First-principles data

[hybrid DFT (HSE06)] CdGeN2 in I-42d, no. 122: calculated band gap = 2.11 eV
[SOGGA11] VAsSiO in Pmma, no. 51: calculated band gap = 0.00 eV
[hybrid DFT (HSE06)] Lu2IrCo in P4/mmm, no. 123, external pressure of 10 GPa: calculated band gap = 0.00 eV
[HSE06+D3] γ-N: calculated band gap = 9.08 eV; vs experimental value: N2 (Pa-3): optical gap = 8.5 eV (film, 6 K, VUV absorption)
[HSEsol] TiGa7 in Fm-3m, no. 225, under biaxial strain of -0.5% in the (001) plane: calculated band gap = 0.00 eV
[DFT (r2SCAN)] ZrIr7 in Fm-3m, no. 225, -2% uniaxial deformation along [110]: calculated band gap = 0.00 eV
[hybrid DFT (HSE06)] Cd4ZnSe3STe in C2, no. 5, ordered Imm2 structure with 40% unlike-atom pairs: calculated band gap = 1.35 eV
[WC] PbMg4S3Se2 in I4mm, no. 107: calculated band gap = 1.00 eV